| Crystal | Space group | Case | observed | Theory | Calculated VBM–CBM gap [eV] |
|---|---|---|---|---|---|
| GaIn3O6 | R32, no. 155 | - | - | PBEsol | 1.31 |
| SnMgO2 | P21/m, no. 11 | uniaxial [010] strain of +1%, laterally clamped | - | r²SCAN0 | 3.53 |
| HfTa2NbO8 | Imm2 | -3% uniaxial strain along [010], other dimensions held | - | rev-vdW-DF2 | 0.00 |
| WSSe | - | 2D slab, +4% uniaxial strain along the shortest lattice vector, other dimensions fixed | - | WC | 1.26 |
| ZnMgO2 | Cmmm, no. 65 | - | Mg0.5Zn0.5O (alloy): band gap 4.5 eV (film, metastable solid solution) | revPBE+D3(BJ) | 2.19 |
| Bi3AlGa2 | I-4m2, no. 119 | - | - | PBEsol | 0.00 |
| ZrSi2O6 | C222, no. 21 | at 3 gigapascals | - | HSE06 | 6.77 |
| ZnPbSe2 | P3m1, no. 156 | - | - | rev-vdW-DF2 | 0.56 |
| α-CsPbI3 | Pm-3m | at 4 GPa | - | B3LYP | 1.77 |
| RuPbO3 | Pm-3m, no. 221 | - | - | PBE | 0.00 |
| Mg2SiO4 | P-3m1, no. 164 | biaxial ε_∥ = -1.5%, (10-10) plane | unstrained Mg2SiO4 (forsterite, Pnma): band gap 8.4 eV (single crystal) | HSE06+D3(BJ) | 6.74 |
| CdCaF4 | R-3m, no. 166 | at the lattice parameters of PbCdF4 | - | HSE06@PBE | 5.69 |
| TiGeO4 | Cmmm, no. 65 | - | - | PBEsol | 1.21 |
| Nb2TaRb3O9 | Cm, no. 8 | - | - | HSE06@PBE | 4.14 |
| TlSr2AsI2 | P-6m2, no. 187 | biaxial ε_∥ = +2.25%, (0001) plane | - | GW (G0W0 from PBEsol) | 1.07 |
| Sn2NiFe | P6/mmm, no. 191 | at 3 gigapascals | - | PW91 | 0.00 |
| cubic BP | - | - | band gap 2.1 eV | HSE06 | 1.96 |
| PtMoZrSe6 | R3, no. 146 | - | - | rev-vdW-DF2 | 0.00 |
| SbB2N3 | Fmm2, no. 42 | - | - | LDA | 0.00 |
| Gd2O2Se | P-3m1, no. 164 | uniaxially strained by +1.5% along [0001] | unstrained Gd2O2Se (P-3m1): band gap 3.6 eV (powder) | SCAN | 2.02 |
| marcasite FeS2 | Pnnm | - | - | HSE03 | 2.04 |
| RuSnLaKO6 | F-43m, no. 216 | - | - | r2SCAN | 0.00 |
| AlGa5P3As3 | Pmm2, no. 25 | uniaxial [001] strain of +2%, laterally clamped | - | PBE | 1.11 |
| BAlNP | R3m, no. 160 | biaxial ε_∥ = -1%, (0001) plane | - | HSE06@PBE | 1.39 |